DFT results

Ta3Mn3C (tantalum manganese carbide) (P4/mmm) | r²SCAN | enthalpy of formation -0.20 eV atom⁻¹
Cs8TeSe3 (I4/mmm) | r²SCAN | G-modulus 5 GPa | elastic modulus 13 GPa
Cd2Sb2O7 (P3121) | r²SCAN | mean atomic volume 12.4 A^3/atom
Sc4B3Bi (P-6m2) | r²SCAN | density 5.26 g/cm^3 | decomposition energy ΔE_d (compound minus competing phases) 57 meV atom⁻¹ | crystal binding energy relative to isolated atoms 5.32 eV atom⁻¹ | total density of states (TDOS) at E_F 0.48 per eV per atom
TiTaB4 (P6/mmm), (11-24) surface | r²SCAN | specific surface energy 2.60 J/m^2
Nb4B (Pmmn) | r²SCAN | enthalpy of formation -0.33 eV atom⁻¹
PdAs2 (palladium arsenide) (Pa-3) | r²SCAN | mean atomic volume 18.3 A^3/atom [observed: volume 17.87 Å³/atom (diffraction)]
MgZn2Se3 (magnesium zinc selenide) (Imm2) | r²SCAN | bulk modulus K 59 GPa
Sr3Ca5Mn8O24 (strontium calcium manganese oxide) (Pmc21), (100)-oriented surface | r2SCAN+U (remark: may be polar) | specific surface energy 1.27 J/m^2
Zr2RuO6 (zirconium ruthenium oxide) (Pbcn) | r²SCAN | maximum magnetic moment on an individual atom 1.12 μ_B | magnetic polarization J 0.00 T | magnetic energy difference ΔE = E_other − E_FM (lowest-energy other order) -2 meV per magnetic atom
NaV4O8 (sodium vanadium oxide) (C2/m) | r2SCAN+U (remark: the magnetic order is undecided) | maximum magnetic moment on an individual atom 1.17 μ_B | magnetic polarization J 0.42 T | absolute spin polarisation at the Fermi level 100 % | magnetic energy difference ΔE = E_other − E_FM (lowest-energy other order) 2 meV per magnetic atom
Cu5AlO3S (P1) | r2SCAN+rVV10 | magnetization M 0.00 μ_B/atom